- CsFeSnO4 in Imm2: PBE+U net magnetic moment 0.0 μB per atom
- Fe2GeSi in P-6m2, no. 187: DFT (PBE) calculated band gap 0.0 eV
- rock-salt YS in Fm-3m: DFT (PBEsol) density 4.939 g/cm³, mean distance to the nearest neighbour 2.730 Å, lattice constant a 5.459 Å, mean distance from the Y site to its 6 nearest neighbours 2.730 Å [lab value: density = 4.92 g/cm³ (cubic), a = 5.466 Å (NaCl type)]
- LiMg2Pd in Fm-3m: PET-OMAD-S (machine-learned potential) volume 16 Å³ per atom
- Zr2CO in R-3m, no. 166: LDA (VWN) calculated band gap 0.0 eV
- Ga3As2P in I-4m2, no. 119: r2SCAN meta-GGA calculated band gap 1.4 eV
- CdHgTe2 in Pmc21, no. 26, uniaxial strain ε = +3.6% along [100]: r2SCAN meta-GGA energy relative to the unstrained cell 4.946 meV/atom, uniaxial stress, positive in tension 1.250 GPa
- TiZr3O8 in I4/mmm, no. 139, 2 GPa: HSE06 hybrid DFT calculated smallest direct gap 3.344 eV
- Ag3Cu3Sn2 in R3m: DFT (PBEsol) volume 16 Å³ per atom
- GeC7 in P-43m, no. 215: GW (G0W0@PBE) calculated smallest direct gap 3.538 eV
- rocksalt NbC, biaxially strained by +1.6% in the (001) plane: DFT (PBEsol) volume 11 Å³ per atom [lab value: unstrained NbC (Fm-3m): volume = 11.16 Å³/atom (diffraction)]
- BePS3, sheet: revPBE electron affinity 3.7 eV
- Cs4MgAs2Cl12 in R-3m, no. 166, biaxially strained by +0.5% in the (10-10) plane: PBE+D3(BJ) calculated band gap 3.1 eV
- ZrSn3S6Se2 in Cm: DFT (PBEsol) mean distance from the Zr site to its 6 nearest neighbours 2.599 Å
- PbP in C2/m: DFT-LDA density of states within about 0.4 eV of the Fermi level 0.422 states/eV per atom
- Mn2AlO3F in Pnma, no. 62: PBE+U volume 13 Å³ per atom